{"formula": "tetragonal ZrSnSe₂S₂", "sg": "P4̄", "case": "(110) biaxial strain, ε = +2.4%", "xc": "HSE06@PBE", "calculated bandgap [eV]": 1.99}
{"formula": "monoclinic TaPtSe₄", "sg": "P2/m", "xc": "r2SCAN+D3(BJ)", "V/N [A^3/atom]": 22.7}
{"formula": "tetragonal CaMnRuGe₂", "sg": "I4̄m2", "case": "parallel spins", "xc": "PBEsol", "magnetic moment per atom [μ_B/atom]": 0.51}
{"formula": "monoclinic EuC₂", "sg": "C2/c", "xc": "PBEsol", "V/N [A^3/atom]": 15.6}
{"formula": "cubic perovskite SrNbO3", "sg": "Pm-3m", "xc": "PBEsol", "V/N [A^3/atom]": 12.9, "experimental value": "SrNbO3 (Pnma): volume 13.07 Å³/atom (diffraction)"}
{"formula": "BaLaAl2O6", "sg": "P4/mmm", "xc": "PET-OMat-S (machine-learned potential)", "bulk modulus B0 [GPa]": 164}
{"formula": "CrCoFe6", "sg": "I4/mmm", "xc": "PBEsol", "remark": "doubtful", "magnetic moment per atom [μ_B/atom]": 1.63}
{"formula": "cubic BaPt₄Ag", "sg": "F4̄3m", "xc": "PET-OMat-S (machine-learned potential)", "remark": "without LO-TO splitting", "highest phonon wavenumber at q = 0 (without LO–TO splitting) [cm⁻¹]": 188}